optB88-vdW gives CuCrO2 [C2/m] a maximum local spin moment of 2.648 Bohr magnetons. As measured, CuCrO2 (R-3m) has an ordered moment of 2.8 μB (for Cr, give or take 0.2, the largest moment of an elliptical helix, at 5 K, by neutron diffraction, on a single crystal).
HISS gives the (001) CoCr2Se4 surface [C2/m] (10.9 Å thick) (remark: doubtful: the cells may differ in a second way, such as a distortion that only some of them made, so their differences needn't come from the stated change) a maximum local spin moment of 3.188 Bohr magnetons.